Computed values

| formula | symmetry | case | lab value | method | remark | EA [eV] |
|---|---|---|---|---|---|---|
| InP | - | (110)-oriented film, about 8 Å thick, with bismuth in place of the outermost phosphorus | - | PBEsol | - | 3.5 |
| cubic Ag<sub>2</sub>O(111) surface | #224 | 5.4 Å thick film | - | PBEsol | - | 4.7 |
| ilmenite-type MgGeO3 | R-3 | (0001) surface, 13.9 Å film | - | PBEsol | - | 2.2 |
| GdCl3 | P63/m | (0001) surface, 8.1 Å film | - | PBE | - | 5.5 |
| ε-InSe | P-6m2 | sheet, 3 layers | InSe (layered, R3m): electron affinity = 4.45 eV (few layers) | LDA | - | 5.1 |
| SiC(010) surface | #8 | 4.3 Å thick film | SiC (6H, P63mc): electron affinity = 3.8 eV | PBEsol | - | 4.8 |
| NaCuSe(100) surface | #129 | 10.1 Å thick film | - | HSE06 | - | 3.1 |
| ordered ZnS<sub>0.5</sub>Se<sub>0.5</sub>(11-20) surface | #160 | 7.8 Å thick film | - | HSE06@PBE | - | 3.4 |
| rock-salt CsCl(001) surface | #225 | 6.9 Å thick film | - | PBE | - | 1.1 |
| PbCdTe2 | R3m | sheet, 3 layers | - | PBE+D3(BJ) | doubtful | 4.2 |
| Sn2GeSi | P3m1 | (11-20) surface, 8.4 Å film, hydrogen-capped | - | PBEsol | - | 3.6 |
| HfSeS | - | 2D sheet | - | vdW-DF-cx | - | 5.2 |
| ordered Sn<sub>0.5</sub>Si<sub>0.5</sub>O<sub>2</sub>(010) surface | #65 | 9.6 Å thick film | - | PBE | - | 5.4 |
| ordered Ga<sub>0.4</sub>Al<sub>0.6</sub>P<sub>0.4</sub>As<sub>0.6</sub>(100) surface | #44 | 6.0 Å thick film | - | HSE06@PBE | - | 4.8 |
| MgSn<sub>2</sub>GeO<sub>4</sub> | - | 2D sheet | - | PBEsol | doubtful | 2.8 |
| ordered In<sub>0.6</sub>Al<sub>0.4</sub>P<sub>0.6</sub>As<sub>0.4</sub>(010) surface | #8 | 4.1 Å thick film | - | HSE06@PBE | - | 3.4 |
| LiH | Fm-3m | (001) surface, 4.0 Å film | - | RPBE | - | 1.7 |
| MoW2S6 | Cm | sheet, 1 layer | - | PBE | - | 4.0 |
| chalcopyrite In<sub>0.5</sub>Ga<sub>0.5</sub>P(110) surface | - | 8.0 Å thick film | - | PBEsol | - | 4.1 |
| ordered In<sub>0.6</sub>Al<sub>0.2</sub>Ga<sub>0.2</sub>P(010) surface | #8 | 4.0 Å thick film | - | HSE06@PBE | - | 3.4 |
| Al<sub>2</sub>Si<sub>2</sub>O<sub>7</sub> | - | (001)-oriented film, roughly 9 angstroms thick, using the ordered phase's crystallographic axes, outermost aluminum atoms replaced by indium | - | LDA | - | 3.3 |
| ordered Hf<sub>0.5</sub>Zr<sub>0.5</sub>O<sub>2</sub>(100) surface | #119 | 8.0 Å thick film | - | HSE06@PBE | - | 2.1 |
| InTe(101) surface | #140 | 8.1 Å thick film | - | PBEsol | - | 4.1 |
| Ge<sub>2</sub>Si(001) surface | #63 | H-passivated thin film, t = 6.6 Å | - | HSE06@PBE | - | 3.5 |